First-principles data

compound & space group & system & experimental value & method & remark & result \\
\hline
LaScS$_3$ & Pnma, orthorhombic & - & - & HSE06 & - & computed lowest direct bandgap 2.79 eV; crystal density 4.09 g/cc; E$_{hull}$ (compound itself excluded from the hull) -22 meV per atom \\
kesterite Cu$_2$BeSnSe$_4$ & - & - & - & HSE06 & - & computed lowest direct bandgap 1.20 eV; computed band gap in the presence of spin-orbit coupling 1.12 eV \\
Cs2Ga3(As3O10)(AsO4)2 & C2/c & no spin & - & r2SCAN+rVV10 & - & computed lowest direct bandgap 3.64 eV \\
ZnZrN2 & Pna21 & - & - & HSE06 & - & computed lowest direct bandgap 4.00 eV; computed band gap in the presence of spin-orbit coupling 3.71 eV \\
Ag$_2$HgSiSeS$_3$ & Cm, monoclinic & - & - & HSE06 & - & computed lowest direct bandgap 1.59 eV \\
Sr$_3$AgMg$_8$(PO$_4$)$_8$ & P-1, triclinic & - & - & PBE0 & - & computed lowest direct bandgap 3.33 eV; crystal density 3.10 g/cc; E$_{hull}$ (compound itself excluded from the hull) 30 meV per atom \\
K2MgSe2 & Ibam & - & - & HSE06 & - & computed lowest direct bandgap 3.66 eV; computed band gap in the presence of spin-orbit coupling 3.40 eV \\
Ca$_2$V$_3$O$_8$ & C2/m, monoclinic & - & - & HSE06 & - & computed lowest direct bandgap 2.66 eV \\
SiAs$_4$Se$_8$ & F-43m, cubic & - & - & HSE06 & - & computed lowest direct bandgap 1.75 eV \\
Sr5Ga6O14 & P21/c & - & - & HSE06 & - & computed lowest direct bandgap 4.76 eV; computed band gap in the presence of spin-orbit coupling 4.76 eV \\
SrZn$_2$As$_2$ & Pnma, orthorhombic & - & - & HSE06 & - & computed lowest direct bandgap 1.11 eV \\
BiMnO(AsO$_4$) & P-1, triclinic & - & - & HSE06 & - & computed lowest direct bandgap 3.71 eV; crystal density 6.17 g/cc; E$_{hull}$ (compound itself excluded from the hull) -29 meV per atom \\
HgGa$_2$Te$_2$ & R-3m, rhombohedral & - & - & HSE06 & - & computed lowest direct bandgap 1.15 eV \\
ScAlO3 perovskite & Pnma & - & density = 4.28 g/cm³ (perovskite) & PBE0 & - & computed lowest direct bandgap 7.54 eV; crystal density 4.31 g/cc; E$_{hull}$ (compound itself excluded from the hull) 25 meV per atom \\
tetragonal potassium bifluoride & - & - & - & HSE06 & - & computed lowest direct bandgap 9.54 eV \\
SrCu$_3$O$_4$ & Cmmm, orthorhombic & - & - & r2SCAN & - & computed lowest direct bandgap 1.10 eV \\
Na$_4$MgSi$_2$Se$_6$ & C2, monoclinic & - & band gap = 2.85 eV (UV-vis-NIR diffuse reflectance) & HSE06 & - & computed lowest direct bandgap 3.79 eV; computed band gap in the presence of spin-orbit coupling 3.71 eV \\
rutile germanium dioxide & - & - & optical gap = 5.35 eV (rutile, direct-allowed transition), band gap = 4.6 eV (rutile) & HSE06 & - & computed lowest direct bandgap 3.65 eV; computed band gap in the presence of spin-orbit coupling 3.65 eV \\
Hg4CdS5 & P3m1 & - & - & HSE06 & - & computed lowest direct bandgap 0.66 eV; computed band gap in the presence of spin-orbit coupling 0.63 eV \\
SrCu$_2$GeSe$_4$ & Ama2, orthorhombic & - & density = 5.279 g/cm³ (orthorhombic, single crystal, from X-ray cell) & HSE06 & - & computed lowest direct bandgap 1.95 eV; computed band gap in the presence of spin-orbit coupling 1.81 eV; crystal density 5.18 g/cc; E$_{hull}$ (compound itself excluded from the hull) -12 meV per atom \\
Ca$_2$Bi$_2$O$_5$ & P-1, triclinic & - & density = 6.468 g/cm³ (from XRD lattice parameters) & HSE06 & - & computed lowest direct bandgap 3.94 eV; computed band gap in the presence of spin-orbit coupling 3.83 eV; crystal density 6.32 g/cc; E$_{hull}$ (compound itself excluded from the hull) 7 meV per atom \\
MgTeO$_4$ & P2$_1$/c, monoclinic & - & - & HSE06 & - & computed lowest direct bandgap 3.30 eV \\
sulvanite-type copper vanadium selenide & - & - & - & HSE06 & - & computed lowest direct bandgap 2.01 eV; computed band gap in the presence of spin-orbit coupling 1.69 eV \\
BaErAl$_3$SiO$_3$N$_4$ & P6$_3$mc, hexagonal & - & - & HSE06 & 4f levels left out & computed lowest direct bandgap 3.90 eV; computed band gap in the presence of spin-orbit coupling 3.88 eV \\